Formula  Space group  Case  Theory  Remark  Result  measured
Ge$_{3}$Si$_{3}$P$_{4}$As$_{2}$  -  Se$_{\mathrm{As}}$ (next to 2 Ge and 1 Si) in a sheet, 1 out of 6  PBEsol  doubtful  substitutional energy 0.53 eV  -
monoclinic TiSnSe$_{4}$  P2/m  2D form, 2 layers thick  PBE+D3(BJ)  -  work function 5.68 eV  -
(1 1 0) tetragonal NiAu surface  P4/mmm  10.4 Å thick  PET-OMat-S (machine-learned potential)  -  specific surface energy 1.38 J m-2  -
hexagonal BaAgAs  P6$_{3}$/mmc  -  r²SCAN  -  V/N 27.8 Å³/atom  volume 27.32 Å³/atom (diffraction)